DFT results

According to SevenNet-0 (machine-learned potential), Ta2Co in I4/mcm has a bulk modulus of 233 GPa. According to HSE06 hybrid DFT, MgBeZn4Se6 in P3m1 has a theoretical smallest direct gap of 2.737 eV. According to HSE06 hybrid DFT, wurtz-stannite Cu2CdSiS4 (at 7.5 GPa) has a longest distance from Cd to its first shell of neighbours of 2.498 Å and a change in volume of -8.018 %. At the DFT (PBEsol) level, FeIr4In3 in P4/mmm shows a formation energy of 0.02 eV/atom. According to rSCAN, Cs3TaO4 in I-42m has a formation energy of -2.38 eV/atom. At the HSEsol level, Ti4Pd2Si3Ge in Amm2 shows a density of states within about 0.2 eV of the Fermi level of 0.327 states/eV per atom. According to MACE-MPA-0 (machine-learned potential), MgHgGe2As4 in I-4 (remark: without LO-TO splitting) has a highest zone-center phonon frequency of 280 cm-1. According to MACE-MPA-0+D3(BJ) (machine-learned potential), KAlO2 in Pbca has a volume of 14.4 Å³/atom. In experiments on it, the volume is 14.35 Å³/atom (300 K, diffraction). At the HSE06 hybrid DFT level, Rb2LiNF6 in Fm-3m shows a density of 3.842 g/cm³, a mean distance to the nearest neighbour of 2.068 Å, a lattice constant a of 8.087 Å and a mean distance from the Li site to its 6 nearest neighbours of 2.226 Å. According to DFT-LDA, Cu2InGaO4 in P-6m2 has a volume of 11.9 Å³/atom. At the HSE06 hybrid DFT level, Rb2LiCrI6 in P-3m1 shows a volume of 40.4 Å³/atom. According to r2SCAN meta-GGA, CuCoSnSe4 in Imma (under biaxial strain of +3% in the (001) plane, other dimensions fixed) has a theoretical band gap of 0.29 eV.